Computed values

[PBEsol] diamond (carbon): bulk modulus B = 451 GPa; vs measured: bulk modulus = 443 GPa (diamond, polycrystal, CVD diamond)
[TASK] ordered In1.25Ga0.25Al0.5NAs [Pm]: density of electronic states g(E) within roughly 0.4 eV on either side of the Fermi level = 0.059 states/eV per atom
[PBEsol] zinc sulphide [P3m1]: mean atomic volume = 19.2 A^3/atom; vs measured: ZnS (16-layer polytype, P63mc): volume = 19.78 Å³/atom (diffraction)
[PET-OMat-S (machine-learned potential)] Mn3Fe2Co2 [Cm]: polycrystalline shear modulus in the Voigt-Reuss-Hill approximation = 74.81 GPa, isotropic Young's modulus in the Voigt–Reuss–Hill (VRH) scheme = 194.6 GPa, Poisson's ratio ν_H in the Hill approximation = 0.300, polycrystalline P-wave velocity = 5.613 km s⁻¹, S-wave velocity of the polycrystalline material = 2.999 km s⁻¹, Debye characteristic temperature from elastic data = 445.1 K
[BEEF-vdW] ordered HfTe0.5Se0.5 [P-6m2]: formation energy per atom = -0.73 eV per atom
[r2SCAN] Ti9Al3C2N [P-3m1], (10-10) plane strained biaxially by -1.2%: mean atomic volume = 14.1 A^3/atom
[HSE06] Ni3Li [Pmm2]: calculated VBM–CBM gap = 0.00 eV
[G0W0+BSE] KAuS2O8 [P-1]: binding energy E_b of the lowest-energy direct exciton = 2.628 eV, spectral position of the lowest-energy bright exciton = 4.608 eV, BSE refractive index at 589 nm = 1.739
[r²SCAN0] Mg2CdZn2Se5 [I-4m2]: calculated VBM–CBM gap = 3.44 eV
[HSE06+D3(BJ)] ordered ZnS0.5Se0.25Te0.25 [P3m1]: calculated VBM–CBM gap = 1.28 eV
[r²SCANh] C10H9BrClNO2 [P21]: calculated VBM–CBM gap = 4.92 eV
[DD-RSH-CAM] RbNCO [R3m], lattice parameters set to KNCO values: calculated VBM–CBM gap = 8.79 eV